First-principles data

formula & space group & case & method & remark & result & expt. \\
\hline
Ca3In4O9 & C2/m & - & r2SCAN+rVV10 & - & net spin moment 0.00 μB/atom & - \\
tetragonal AlAsS₄ (001) & P4̄2c & - & r²SCAN & - & specific surface energy 0.05 J/m^2 & - \\
orthorhombic MnSnO₄ (manganese tin oxide) & Cmmm & - & HSE06 & - & maximum on-site magnetic moment 2.64 μB; μ_0M_s 0.00 T; ferromagnetic stabilization energy relative to the lowest competing magnetic order -3 meV per magnetic atom & - \\
tetragonal Cs₂Mg₈SbAs₅ & P4/mmm & - & r²SCAN & - & bulk elastic modulus 28 GPa & - \\
rhombohedral CdNi₃F₈ (cadmium nickel fluoride) & R3̄ & ion: F, by: vacancy, directions: 3 & r2SCAN+U (on a learned potential's structures, which DFT didn't relax again where its forces were small, with any size correction from that potential's own relaxations) & - & 3D percolation barrier for vacancy-mediated F migration 0.58 eV & - \\
cubic spinel Zn₂GeO₄ & Fd3̄m & - & r²SCAN & - & average volume per atom 10.3 Å3/atom & Zn2GeO4 (R-3): volume 13.41 Å³/atom (diffraction) \\
K2Na2Bi2Si2O7(CO3)2 & C2 & - & r2SCAN+rVV10 & - & interband spacing to the next-higher band at the electron band edge 0.43 eV; minimum splitting between the top two valence bands near the VBM 0.08 eV; minimum eigenvalue of the hole effective-mass tensor 1.60 mₑ; absolute VBM offset between spin channels 0.00 eV; splitting between the top two valence bands at the VBM 0.08 eV & - \\
tetragonal KRh₂As₂ (potassium rhodium arsenide) & I4/mmm & - & r²SCAN & - & theoretical band-gap energy 0.00 eV & - \\
Si16C15N & Cm & (100) surface & r²SCAN & may be polar & specific surface energy 2.28 J/m^2 & - \\
Cs2NaGdHF5 & Amm2 & - & r²SCAN & the magnetic order is undecided & net spin moment 0.70 μB/atom & - \\
rhombohedral RbBa₆SrBi₃Te₃ & R3 & - & r2SCAN+rVV10 & - & crystal density 5.77 g/cm³; energy relative to the most stable decomposition products 30 meV atom⁻¹; cohesion energy 3.74 eV atom⁻¹ & - \\
orthorhombic K₂ReO₃ (potassium rhenium oxide) & Immm & - & r2SCAN+rVV10 & - & average volume per atom 17.4 Å3/atom & - \\
trigonal NaNb₂₄C₁₂O₈ & P3̄m1 & - & r²SCAN & - & E_form -1.19 eV atom⁻¹ & - \\
Th3N4 & R-3m & - & r2SCAN+rVV10 & - & net spin moment 0.00 μB/atom & - \\
orthorhombic Sr₂SiO₄ & Pnma & - & r²SCAN & - & E_form -3.25 eV atom⁻¹ & formation enthalpy -2270.5 kJ/mol (298 K) \\
ZnBeSe2 & I-42d & - & r²SCAN & - & E_form -0.88 eV atom⁻¹ & - \\
Gd3Be2AlO8 & P21/c & - & r²SCAN & - & shear modulus G 98 GPa; Young's modulus 248 GPa & - \\
MgGeO3 & Pnma & - & HSE06 with spin-orbit coupling & - & theoretical band-gap energy 4.70 eV & MgGeO3 (Pbca): optical gap 5.68 eV (polycrystal, 295 K, diffuse reflectance) \\
monoclinic Li₃CuHgZnSnSiS₈ (011) & P2 & - & r²SCAN & - & specific surface energy 0.49 J/m^2 & - \\
monoclinic WO(P₂O₇) & C2/m & - & HSE06 & - & theoretical direct band gap 3.62 eV & - \\
KY4In2N3 & R-3m & - & PBEsol & - & shear modulus G 39 GPa; Young's modulus 99 GPa & - \\
tetragonal CrTiN₂ (chromium titanium nitride) & I4₁/amd & - & revTPSS & - & crystal density 5.83 g/cm³; DOS at EF 0.27 per eV per atom & - \\
orthorhombic Mn₄ScN₅ (manganese scandium nitride) & Immm & neutral missing N atom, under nitrogen-rich conditions & r²SCAN & - & E_form 0.55 eV & - \\
trigonal WMoO₆ (tungsten molybdenum oxide) & P3 & (112̄0)-oriented surface & r2SCAN+U & - & specific surface energy 0.71 J/m^2 & - \\